1. calcium copper cobalt nitride Ca₂CuCoN₂ [Pmmm]: DFT (r2SCAN) calculated lowest direct bandgap 0.58 eV
2. tin sulfide SnS₆ [P-1]: hybrid DFT (HSE06) calculated lowest direct bandgap 1.61 eV
3. neodymium nickel antimonide NdNiSb [F-43m]: hybrid DFT (HSE06) (remark: 4f levels left out) calculated lowest direct bandgap 1.55 eV, calculated band gap including spin-orbit coupling 0.51 eV
4. Al(NO₃)₂F [Pmn2₁]: r2SCAN+rVV10 calculated lowest direct bandgap 4.00 eV
5. cesium nickel iron oxide Cs₂NiFeO₄ [P222₁]: hybrid DFT (HSE06) calculated lowest direct bandgap 3.26 eV, calculated band gap including spin-orbit coupling 3.22 eV, volumetric mass density 5.09 g/cm³, formation energy with respect to competing phases 47 meV/atom
6. cobalt chromium zirconium oxide CoCrZrO₅ [P2₁/c]: r2SCAN+U calculated lowest direct bandgap 1.63 eV
7. scheelite-type holmium vanadate: hybrid DFT (HSE06) (remark: 4f levels left out) calculated lowest direct bandgap 4.31 eV; vs experimental value: HoVO4 (I41/amd): band gap = 3.79 eV (optical absorption)
8. HfGe₂N₄ [P2/m]: DFT (r2SCAN) calculated lowest direct bandgap 2.17 eV